Computed values

half-Heusler NbIrGe, uniaxial strain ∥ [111]: -3% by r²SCAN → volume 18 A^3/atom; vs observed: unstrained NbIrGe (Pnma): volume 15.52 Å³/atom (diffraction)
Cd2AsCl in #122 by PBEsol+D3 → volume 27 A^3/atom
Hf4IrAu in P4/mmm, +3% uniaxial strain along [001] by LDA → volume 19 A^3/atom
Sn3Ge4C in #156, pressure: 1.5 GPa by SevenNet-0 (machine-learned potential) (remark: doubtful: it relaxed to a cell whose proportions differ from the given one's by over 8%) → volume 23 A^3/atom
In2GaAl3Sb6 in #21 by PET-MAD-S 1.6 (machine-learned potential) → volume 31 A^3/atom
Ba2Fe2Rh2SbAs3 in C2 by MACE-MPA-0 (machine-learned potential) → volume 22 A^3/atom
Gd3ZrO in #115, uniaxial strain ∥ [001]: -3% by PBEsol → volume 22 A^3/atom
PbZn3Se4 in #215 by r2SCAN+rVV10+SOC → volume 26 A^3/atom
Ga3GeSe2 in Immm by PET-OMAD-S (machine-learned potential) → volume 20 A^3/atom
KLiSnS2 in #12 by r²SCAN → volume 27 A^3/atom
Sb2Ga3BP6 in #25 by vdW-DF2 → volume 23 A^3/atom
ordered Ga0.25Al0.75N in #215 by r²SCAN → volume 11 A^3/atom
ScGaO3 in #155 by PBEsol → volume 11 A^3/atom
CdCN2 in R-3m, -0.75% uniaxial strain along [11-20] by PBEsol → volume 13 A^3/atom; vs observed: unstrained CdCN2 (R-3m): volume 13.10 Å³/atom (diffraction)
MnRh2Ti in #225 by PBEsol → volume 14 A^3/atom
Ga2Al2AsBi3 in #156 by BLYP → volume 33 A^3/atom
MoPd in #51 by MACE-MPA-0 (machine-learned potential) → volume 15 A^3/atom
Hf6C2O in #162 by HSE06 → volume 16 A^3/atom
TiNbMoCu in #216 by r²SCAN → volume 16 A^3/atom
Al3P2As in #119, biaxial ε∥ = +0.5%, (001) plane by r²SCAN → volume 21 A^3/atom
ordered Cd0.5Hg0.5S in #160 by GAM → volume 28 A^3/atom
Cd2HgSSe2 in #36 by r²SCAN → volume 28 A^3/atom
Zn2Cd2SSeTe2 in #42 by revPBE0 → volume 28 A^3/atom
InAl4Sb4As in #160 by PBEsol → volume 29 A^3/atom